DFT results

Task: estimate the r²SCAN result for orthorhombic K3ZnAlO4 (I222).
Answer: r2SCAN high-frequency relative permittivity 2.54

Task: estimate the r²SCAN result for Ti5Sn3H8 (P4/mmm).
Answer: average surface energy of the equilibrium crystal shape 0.67 J m⁻², proportion of the equilibrium particle surface occupied by the dominant facet type 54 %, particle flatness (Wulff model) 3.18, Wulff shape elongation 1, degree of sphericity of the equilibrium crystal habit 0.73 and energy of formation for a particle 5 nanometres in size -0.348 eV atom⁻¹

Q: What does r2SCAN+rVV10 give for an orthorhombic AlSbO4(101) slab (P2_12_12)?
A: The surface energy is 1.6 J m⁻².

Task: estimate the VASP (PBEsol with hybrid band edges) result for GaAs with dopant densities of 10^19 cm⁻³ for Be and 10^20.5 cm⁻³ for Sb after growth at 1000 °C with anion share 0.58.
Answer: common logarithm of the number of holes per cubic centimeter 19.00, common logarithm of the compensating charge per cubic centimetre 16.92, log₁₀ of the solubility C_sol in cm⁻³ 20.56 and supersaturation expressed as a chemical potential difference -0.144 eV

Q: What does VASP (PBE) give for Bi impurity in Ag at 800 °C and −0.8 GPa (remark: positive pressure is hydrostatic tension)?
A: The vacancy–solute binding energy is 0.305 eV, the exchange barrier Eex is 0.360 eV, the relaxation volume of the solute is 13.3 Å^3 and the log10 solute diff. coeff. (cm2/s) is -7.909.

Q: What does r²SCAN give for Ge: germanium with 2 O added and 1 Ge removed, in charge state −2, structure f4db82?
A: The energy relative to the starting structure is 0.43 eV.

Task: estimate the r²SCAN result for a trigonal Si3BC3P(0001) slab (P3m1) (remark: may be polar).
Answer: surface energy 3.2 J m⁻²

Task: estimate the r²SCAN result for a tetragonal Sr3Zr2O7(100) slab (I4/mmm).
Answer: surface energy 1.1 J m⁻²

Q: What does r2SCAN+rVV10 give for tetragonal AlSnTaO6 (P4_2nm)?
A: The formation enthalpy is -2.8 eV atom⁻¹.

Task: estimate the r²SCAN result for a hexagonal Zr5Sn4(10-12) slab (P6_3/mcm).
Answer: work function Φ 3.8 eV

Q: What does r²SCAN give for monoclinic CaPr2Pd2 (C2/m) (remark: 4f moments left out)?
A: The net magnetic moment μ is 0.1 μB/atom.

Task: estimate the r²SCAN result for LiCuSe (P4/nmm).
Answer: computed bandgap energy 1.2 eV

Q: What does r²SCAN give for monoclinic Ho2ScNi2 (C2/m) (remark: 4f moments left out)?
A: The net magnetic moment μ is 0.0 μB/atom.

Task: estimate the r2SCAN+rVV10 result for a tetragonal ThSbTe(001) slab (P4/nmm).
Answer: work function Φ 3.9 eV

Q: What does HSE give for orthorhombic Sr3O(CO4) (Pnma)?
A: The computed bandgap energy is 6.0 eV.

Task: estimate the r²SCAN result for a tetragonal AcPt2Sn2(100) slab (I4/mmm).
Answer: surface energy 1.0 J m⁻²

Q: What does VASP (PBEsol with hybrid band edges) give for a solid solution of 35 mol% AlAs in GaAs, Be-doped at a level of 10^19 cm⁻³, after growth at 875 °C with anion share 0.3?
A: The common logarithm of the number of holes per cubic centimeter is 18.99, the common logarithm of the compensating charge per cubic centimetre is 16.83 and the supersaturation expressed as a chemical potential difference is -0.164 eV.

Q: What does r²SCAN give for tetragonal Hf2MnInBi2 (P4/mmm) (remark: the magnetic order is undecided)?
A: The net magnetic moment μ is 0.0 μB/atom.

Task: estimate the r2SCAN+rVV10 result for ilmenite-type MgSnO3 (R-3).
Answer: formation enthalpy -2.4 eV atom⁻¹

Q: What does r²SCAN give for orthorhombic ThScGe4 (Amm2)?
A: The formation enthalpy is -0.6 eV atom⁻¹.

Experiment gives BaAl2O4 (P6322) a volume of 14.88 Å³/atom (diffraction).
Task: estimate the r²SCAN result for paraelectric BaAl2O4.
Answer: mean atomic volume 15 Å³ per atom

In experiments on LiCl (Fm-3m), the formation enthalpy is -407.5 kJ/mol.
Q: What does optB86b-vdW give for tetragonal LiCl (P4/nmm)?
A: The formation enthalpy is -2.0 eV atom⁻¹.

Q: What does r²SCAN give for triclinic PtSi51 (P1)?
A: The formation enthalpy is 0.0 eV atom⁻¹.

Q: What does r²SCAN give for tetragonal ZrPSe (P4/nmm)?
A: The ρ is 5.47 g/cc, the ΔE vs. competing phases is 23 meV per atom, the energy of cohesion is 5.18 eV atom⁻¹ and the total DOS at the Fermi energy is 0.24 per eV per atom.

Q: What does r²SCAN give for K2MoO4 (Pnma)?
A: The net magnetic moment μ is 0.0 μB/atom.

Q: What does r²SCAN give for rock-salt VH (Fm-3m)?
A: The mean atomic volume is 8 Å³ per atom.

Q: What does RPBE give for a tetragonal Pt3Ge(101) slab (I4/mcm)?
A: The RPBE-calculated hydrogen adsorption energy ΔE_H* is -0.41 eV, the RPBE-calculated sulfur adsorption energy ΔE_S* is -1.05 eV and the hydrogen adsorption energy minus sulfur adsorption energy calculated with the RPBE functional is 0.64 eV.

Task: estimate the VASP (PBE, initial state) result for the Cl–Si(O)–Si–Br dimer at a strain of +1%.
Answer: Si 2p binding energy shift of the right atom 0.44 eV

Task: estimate the r2SCAN+rVV10 result for tetragonal CeSbNSe2 (P4/nmm).
Answer: mean atomic volume 23 Å³ per atom

Q: What does VASP (PBE+U) give for Ca in Ga31In5N36?
A: The trap energy ET − EV is 0.6489 eV, the decimal logarithm of the coefficient of hole capture is -5.57 cm³/s, the temperature of the DLTS peak is 278 K and the emission energy is 1.59 eV.

Q: What does our DFT code (PBEsol) give for Si: silicon with 1 C, 1 P and 1 H added, and 1 Si removed, in charge state +2, structure 48bf93?
A: The energy relative to the starting structure is -2.42 eV.

Q: What does our DFT code (r2SCAN) give for WS2 with 10^19.6 niobium dopant atoms per cubic centimetre, synthesized at 1000 °C with the anion share set to 0 (remark: in holes, at the solubility limit)?
A: The log10 of the maximum achievable doping in cm⁻³ is 20.27.